crystal & symmetry & case & theory & remark & volume [Å³/atom] & expt. \\
\hline
tetragonal CrGa3 & I4/mmm & - & r²SCAN & not the ground state & 14.8 & - \\
orthorhombic Ta3SiC & Cmcm & - & vdW-DF & - & 14.7 & - \\
monoclinic BaAuBiSe3 & P21/m & - & r²SCAN & - & 29.3 & - \\
Hf3CdC2 & P63/mmc & - & BEEF-vdW & - & 16.1 & - \\
triclinic C5H6N2O5 & P-1 & at 4 GPa & PET-OMAD-S+D3(BJ) (machine-learned potential) & - & 7.3 & C5H6N2O5 (P-1) at ambient pressure: volume = 9.51 Å³/atom (298 K, diffraction) \\
monoclinic ordered W0.5Mo0.5S0.5Se1.5 & P21/m & at 0.5 GPa & vdW-DF2 & - & 22.7 & - \\
rhombohedral BeHg3STe3 & R3m & - & SevenNet-0 (machine-learned potential) & - & 30.3 & - \\
rhombohedral Mo3Ru4Zn & R-3m & - & GGA-PBEsol & - & 14.1 & - \\
monoclinic Ag2ZnSiSSe3 & Cm & Cm order with 50% unlike pairs & GGA-PBEsol & - & 22.7 & - \\
tetragonal BaIrPb & P4/nmm & at 2 GPa & GGA-PBEsol & - & 27.1 & - \\
GaB2N2P & Fmm2 & - & rev-vdW-DF2 & - & 11.9 & - \\
monoclinic MgCu2SiS2TeSe & Cm & Cm order with 50% unlike pairs & r²SCAN & - & 21.9 & - \\
HfTaS2Se2 & C2/m & - & rev-vdW-DF2 & - & 22.0 & - \\
tetragonal CuAsN2 & I-42d & - & r²SCAN & - & 11.1 & - \\
orthorhombic RhRu5 & Cmmm & - & r²SCAN & - & 13.6 & - \\
MgHfRh4Zn2 & P4/mmm & P4/mmm order with 67% unlike pairs & r²SCAN & - & 14.5 & - \\
orthorhombic PbCd2SnSe4 & Pmm2 & - & PET-OMAD-S (machine-learned potential) & - & 24.8 & - \\
orthorhombic GdCoGe3 & Cmmm & - & HSE06 & - & 18.3 & - \\
monoclinic TiMo4Al & C2/m & +0.75% uniaxial strain along [001] & EAM (force field) & - & 16.2 & - \\
VB2 & R-3m & - & r²SCAN & - & 8.3 & VB2 (P6/mmm): volume = 7.82 Å³/atom (diffraction) \\
triclinic Ti3Au3Zn3Al2Ga & P-1 & P-1 order with 67% unlike pairs & GGA-PBEsol & - & 15.3 & - \\
orthorhombic TiMoPtSi3 & Amm2 & -1.2% uniaxial strain along [001] & PET-OMAD-S (machine-learned potential) & - & 14.1 & - \\
orthorhombic Ni2Cu & Immm & - & GGA-PBEsol & - & 10.7 & - \\
SrCaPb2Te4 & Imma & Imma order with 46% unlike pairs & PET-OMat-S (machine-learned potential) & - & 35.7 & - \\
rhombohedral Y3Ru4Sb & R-3m & - & GGA-PBEsol & - & 18.0 & - \\
orthorhombic CSi4 & Imm2 & - & CHGNet 0.3.0 (machine-learned potential) & doubtful: it relaxed to a cell whose proportions differ from the given one's by over 8% & 15.4 & - \\
ThCr2Si2-type SmCo2P2 & - & -0.8% uniaxial strain along [001] & SevenNet-0 (machine-learned potential) & - & 14.4 & - \\
monoclinic tungsten diarsenide (WAs2) & C2/m & - & GGA-PBEsol & - & 16.7 & - \\
cubic calcium pyrotantalate (Ca2Ta2O7) & Fd-3m & +0.8% uniaxial strain along [111] & HSE06 & - & 13.0 & unstrained Ca2Ta2O7 (Fd-3m): volume = 12.67 Å³/atom (diffraction) \\
tetragonal lead metastannate (PbSnO3) & I4/mcm & - & SevenNet-0 (machine-learned potential) & - & 14.0 & PbSnO3 (Fd-3m): volume = 15.39 Å³/atom (diffraction) \\
vacancy-ordered double perovskite Rb2SeBr6 & - & - & r²SCAN & - & 33.3 & - \\
Na2FeC5N6H4O3 & Pnnm & -2% biaxial strain in the (001) plane & PET-MAD-S 1.6 (machine-learned potential) & - & 12.9 & unstrained Na2FeC5N6H4O3 (Pnnm): volume = 13.72 Å³/atom (293 K, diffraction) \\